FePt [R-3m, rhombohedral]; DFT (PBEsol); a-axis length 2.690 Å; unit-cell edge length c 12.95 Å; mass per unit volume 15.40 g/cm3; mean distance to the closest neighbouring atom 2.659 Å; minimum distance between any two atoms 2.659 Å; vs lab value: FePt (tetraferroplatinum, P4/mmm): density 15.07 g/cm³
LaAuAl<sub>3</sub> [I4mm, tetragonal]; SCAN; density of states N(E) averaged over approximately E<sub>F</sub> ± 0.4 eV 0.269 states/eV per atom
2H-WSe2 [P63/mmc], neutral W vacancy, 24-atom cell; DFT (LDA) (remark: doubtful: the moment doesn't fit the electron count, so bands are partly filled on this k-mesh); cell spin magnetic moment 0.722 μB; maximum spin magnetic moment on a single atom 0.073 μB
beta′-AgZn [Pm-3m, cubic]; PET-OMat-S (machine-learned potential); average volume per atom 16.1 Å³ per atom; vs lab value: volume 15.72 Å³/atom (diffraction)
C14 YOs2 [P63/mmc], Hf substituting for Y, 25% Hf; WC; density of states N(E) averaged over approximately E<sub>F</sub> ± 0.4 eV 0.929 states/eV per atom
TaW<sub>3</sub>Mo<sub>2</sub> [Amm2, orthorhombic]; DFT (r2SCAN); average distance d<sub>avg</sub> from Ta to the 8 nearest atoms 2.772 Å
Ge<sub>2</sub>Sn [P-3m1, trigonal], neutral Ge vacancy (next to 3 Ge and 1 Sn), Sn-rich environment, 24 atoms per supercell; DFT (PBEsol) (remark: doubtful: it includes the strain energy of another functional's geometry); energy of formation 0.84 eV
FeNiSi<sub>2</sub> [Pmn2<sub>1</sub>, orthorhombic]; DFT (PBEsol) (remark: without LO-TO splitting); highest-frequency Γ mode without LO–TO splitting 497 cm⁻¹
ScAlN2 [R-3m], (11-20) surface, 4.6 Å film; SCAN; conduction band minimum below the vacuum level 3.63 eV
ordered In<sub>0.5</sub>Ga<sub>0.5</sub>S [P-6m2, hexagonal], neutral In vacancy, 32-atom simulation cell; r²SCAN+D3(BJ) (remark: doubtful: the moment doesn't fit the electron count, so bands are partly filled on this k-mesh); theoretical largest energy gap near the Fermi level 0.840 eV; theoretical E<sub>gap</sub> (HOMO-LUMO) 0.000 eV
LaTe<sub>3</sub>, Sb substitutional on Te (4-fold site) in a sheet, 1/24 substitution; DFT (PBEsol) (remark: doubtful: a label or description may not fit the structure that was computed); substitutional energy 0.28 eV
ordered ZnSe<sub>0.5</sub>S<sub>0.5</sub> [Cm, monoclinic]; SevenNet-0 (machine-learned potential); average volume per atom 21.9 Å³ per atom
delta′-NbN [P63/mmc], (11-20) surface, 9.0 Å film; r²SCAN+D3(BJ); γ<sub>surf</sub> 3.35 J/m²
W2Mo3 [C2/m]; DFT (PBEsol); average volume per atom 15.5 Å³ per atom
HfTaNbC<sub>3</sub> [I4mm, tetragonal]; DFT (PBE); elastic constant C<sub>33</sub> 634.7 GPa; elastic constant C<sub>44</sub> 177.7 GPa; Poisson's ratio (Hill) 0.212; v<sub>L</sub> (polycrystal) 6.947 km s⁻¹; transverse elastic wave velocity in the polycrystal 4.198 km s⁻¹; Debye temperature from elastic constants 609.9 K
(100) Ni<sub>3</sub>IrGe<sub>2</sub>Si<sub>2</sub> surface [I4mm, tetragonal], 4.6 Å thick layer; DFT (r2SCAN); E<sub>vac</sub> − E<sub>F</sub> 4.92 eV
Ga<sub>2</sub>HfMoO<sub>8</sub> [Cm, monoclinic]; DFT (PBEsol) (remark: doubtful); direction-averaged hole mass m<sub>h</sub> (harmonic mean) 3.804 mₑ
Nb [Im-3m], Mn substituting for Nb, 3.12% Mn; DFT (LDA); density of states N(E) averaged over approximately E<sub>F</sub> ± 0.4 eV 1.212 states/eV per atom
ilmenite-type LiTaO3 [R-3], (0001) surface, 14.5 Å film; DFT (PBE); mean distance to the closest neighbouring atom 1.953 Å; extent of the slab's atomic coordinates along the surface normal 12.68 Å; minimum distance between any two atoms 1.915 Å
(11-20) Al<sub>2</sub>AsBi surface [P3m1, trigonal], 8.6 Å thick layer; LAK (remark: doubtful: it includes the strain energy of another functional's geometry); γ<sub>surf</sub> 0.42 J/m²
NbOBrI [C2, monoclinic], free-standing 2D crystal, 2L; PBE+D3(BJ); ionization potential (IP) 5.51 eV
ordered WS<sub>0.25</sub>Se<sub>1.75</sub> [Cm, monoclinic]; r²SCAN+D3(BJ); mean layer spacing 6.511 Å
EuO, thin (110)-oriented layer, thickness ≈ 9 Å; DFT (PBEsol); maximum spin magnetic moment on a single atom 6.590 μB
YAuPb, (110) film, about 10 Å thick, with Cd for the outermost Au; DFT (PBEsol); E<sub>vac</sub> − E<sub>F</sub> 4.22 eV
(001) WMo<sub>2</sub>Si<sub>6</sub> surface [C222, orthorhombic], 13.2 Å thick layer; DFT (PBEsol); E<sub>vac</sub> − E<sub>F</sub> 4.28 eV
zinc-blende GaP [F-43m], (110) surface, 5.8 Å film; HSE06@PBE; theoretical minimum direct energy gap 1.540 eV; vs lab value: bulk GaP (F-43m): smallest direct gap 2.88 eV (0 K)
ordered Li<sub>2</sub>CdSi<sub>0.5</sub>Ge<sub>0.5</sub>O<sub>4</sub> [Pm, monoclinic], neutral Cd vacancy (site 1 of 2), 32-atom simulation cell; r²SCAN+D3(BJ)-ATM; cell spin magnetic moment 2 μB; maximum spin magnetic moment on a single atom 0.356 μB
PtSeTe [P3m1], sheet, 2 layers; optB88-vdW (remark: doubtful); E<sub>vac</sub> − E<sub>F</sub> 5.29 eV
ordered Mo<sub>0.5</sub>W<sub>0.5</sub>GeSi [I4<sub>1</sub>md, tetragonal]; r²SCAN+SOC (remark: doubtful: it includes the strain energy of another functional's geometry); formation energy from the elements -0.15 eV per atom
GdRuPdSi<sub>2</sub> [I-4m2, tetragonal]; SevenNet-l3i5 (machine-learned potential); bulk modulus 145 GPa
low-cristobalite AlPO<sub>4</sub>; DFT (PBEsol); formation energy from the elements -2.68 eV per atom; vs lab value: AlPO4 (phase not stated): formation enthalpy -1733.8 kJ/mol, or -2.9949 eV/atom (single crystal, 298 K)
Zr<sub>3</sub>CN<sub>2</sub> [P-3m1, trigonal], neutral N-on-C antisite defect, 24-atom simulation cell; DFT (PBEsol); density of states N(E) averaged over approximately E<sub>F</sub> ± 0.4 eV 0.289 states/eV per atom